First-principles data

Calculations on orthorhombic La₃Si₃Sb (Immm, No. 71) with DFT (r2SCAN) yield a volume per atom of 28.3 Å^3/atom.
Calculations on orthorhombic FeCoB (Ima2, No. 46) with DFT (r2SCAN) yield a volume per atom of 8.8 Å^3/atom.
With r2SCAN+rVV10, we obtain for trigonal Sc₃TiMnP₅ (P3m1, No. 156) a volume per atom of 18.3 Å^3/atom.
With r2SCAN+U, we obtain for rhombohedral ScMoO₃ (R3̄, No. 148) a volume per atom of 11.9 Å^3/atom.
Calculations on MoTc2B2 (C2/m) with DFT (PBEsol) yield a volume per atom of 10.8 Å^3/atom.
With DFT (r2SCAN), we obtain for orthorhombic Ta₂PtSn₃ (Pmma, No. 51) a volume per atom of 25.2 Å^3/atom.
Calculations on monoclinic Y₂Pt₃Si (Cm, No. 8) with DFT (r2SCAN) yield a volume per atom of 19.2 Å^3/atom.
With DFT (r2SCAN), we obtain for L12 CrPt₃ (Pm3̄m, No. 221) a volume per atom of 14.8 Å^3/atom. Experimentally, it has a volume of 14.52 Å³/atom (diffraction).
Calculations on MnCoPt (P-3m1) with DFT (r2SCAN) yield a volume per atom of 13.9 Å^3/atom.
With r2SCAN+U, we obtain for orthorhombic Ni₂Fe₃AlO₈ (Imma, No. 74) a volume per atom of 10.2 Å^3/atom.
With r2SCAN+rVV10, we obtain for HfSn2O6 (I4/mmm) a volume per atom of 10.8 Å^3/atom.
Calculations on monoclinic V₂OS₃ (Pm, No. 6) with r2SCAN+rVV10 yield a volume per atom of 15.4 Å^3/atom.
With r2SCAN+rVV10, we obtain for monoclinic Mn₃RuGaSb₅ (P2₁/c, No. 14) a volume per atom of 20.9 Å^3/atom.
Calculations on Mg2Ta8VBe36C28 (P4/mmm) with DFT (r2SCAN) yield a volume per atom of 8.0 Å^3/atom.
With r2SCAN+rVV10, we obtain for orthorhombic LaMoS₃ (Pnma, No. 62) a volume per atom of 19.8 Å^3/atom.
With r2SCAN+U, we obtain for tetragonal cobalt dioxide (CoO₂) (I4̄2d, No. 122) a volume per atom of 19.1 Å^3/atom. When CoO2 (Cm) is measured, the volume is 10.12 Å³/atom (diffraction).